{"compound": "Y2CoGa8", "space_group": "P4/mmm", "system": "ε_biax = +2.4% in the (110) plane", "method": "DFT-LDA", "volume [Å³ per atom]": 17.4}
{"compound": "KAsF6", "space_group": "R-3", "method": "r2SCAN meta-GGA", "volume [Å³ per atom]": 13.8, "lab value": "volume = 14.17 Å³/atom (291 K, diffraction)"}